DFT results

compound & space group & system & theory & volume per atom [Å³/atom] & experimental value \\
\hline
rock-salt RbCl & - & at 2 GPa & PBE & 33.7 & RbCl (Fm-3m) at ambient pressure: volume = 35.60 Å³/atom (diffraction) \\
AlB2-type TaB2 & P6/mmm & -2.4% uniaxial strain along [11-20] & PBE & 9.1 & unstrained TaB2 (P6/mmm): volume = 8.90 Å³/atom (diffraction) \\
NbRu2Al & P4/mmm & - & SevenNet-0 (machine-learned potential) & 14.7 & NbRu2Al (Fm-3m): volume = 14.43 Å³/atom (diffraction) \\
trigonal Hf$_{2}$CP & P$\bar{3}$m1 & - & r2SCAN & 15.2 & - \\
cubic NbW$_{7}$ & Im$\bar{3}$m & - & PBEsol & 15.9 & - \\
monoclinic CdZn$_{3}$Se$_{4}$ & Cm & - & WC & 24.3 & - \\
B2 RhIn & - & - & PBEsol & 16.2 & volume = 16.32 Å³/atom (diffraction) \\
rhombohedral KYS$_{2}$ & R$\bar{3}$m & - & PET-OMat-S+D3(BJ) (machine-learned potential) & 25.1 & volume = 25.54 Å³/atom (293 K, diffraction) \\
WC-type NbN & - & -2% uniaxial strain along [11-20] & PBEsol & 10.5 & unstrained NbN (P-6m2): volume = 10.44 Å³/atom (diffraction) \\
ThCr2Si2-type SrCo$_{2}$Si$_{2}$ & - & - & LDA & 15.5 & - \\
rock-salt SrS & Fm-3m & at 6 GPa & r2SCAN & 25.2 & SrS (Fm-3m) at ambient pressure: volume = 27.27 Å³/atom (diffraction) \\
tetragonal TaNbB$_{2}$ & P4/mmm & - & PET-OMAD-S (machine-learned potential) & 12.0 & - \\
cubic Mg$_{4}$Ni$_{3}$AgSb$_{4}$ & P$\bar{4}$3m & - & PBEsol & 19.1 & - \\
trigonal ScAl$_{3}$N$_{4}$ & P3m1 & - & PET-OMAD-S (machine-learned potential) & 11.4 & - \\
LaCo2B2 & I4/mmm & - & PBEsol & 12.8 & - \\
RuO2 & P42/mnm & -0.5% uniaxial strain along [110] & GFN1-xTB (tight binding) & 10.5 & unstrained RuO2 (P42/mnm): volume = 10.45 Å³/atom (diffraction) \\
Ga2AlPSb2 & I-4m2 & - & PBEsol & 25.8 & - \\
Janus SnSSe & P3m1 & +3% biaxial strain in the (0001) plane & PBEsol+D3(BJ) & 22.9 & - \\
Ti3NbCN3 & P4mm & - & PBEsol & 9.8 & - \\
α-Ca & - & at 6 GPa & MEAM (force field) & 35.4 & Ca (Fm-3m) at ambient pressure: volume = 43.93 Å³/atom (298 K, diffraction) \\
trigonal MgZnO$_{2}$ & P3m1 & +1% biaxial strain in the (0001) plane & rigid-ion Morse (force field) & 11.9 & - \\
MgZnSe2 & Cm & - & PBEsol & 24.3 & - \\
tetragonal In$_{2}$SbAs & P$\bar{4}$m2 & - & PBEsol & 31.4 & - \\
B19 TiPt & Pmma & - & EAM (force field) & 16.2 & TiPt (Pm-3m): volume = 16.26 Å³/atom (diffraction) \\
TaSi2C3 & P3m1 & - & PBEsol & 11.6 & - \\
hexagonal TaAs & P$\bar{6}$2m & - & r2SCAN & 19.9 & - \\
tetragonal CsAuBr3 perovskite & - & - & revPBE+D3(BJ) & 34.8 & - \\
cubic AlSb & F$\bar{4}$3m & at 2 GPa & rSCAN & 28.4 & AlSb (F-43m) at ambient pressure: volume = 28.86 Å³/atom (diffraction) \\
tetragonal YPS$_{4}$ & I$\bar{4}$ & - & AM05 & 22.9 & YPS4 (I41/acd): volume = 22.47 Å³/atom (diffraction) \\
rutile GeO2 & P42/mnm & +1% biaxial strain in the (001) plane & PET-OMat-S (machine-learned potential) & 9.9 & unstrained GeO2 (P42/mnm): volume = 9.26 Å³/atom (diffraction) \\
PtAl5 & P4/mmm & - & PBEsol & 15.6 & - \\
δ-AuSn & - & - & RPBE & 24.5 & volume = 22.35 Å³/atom (diffraction) \\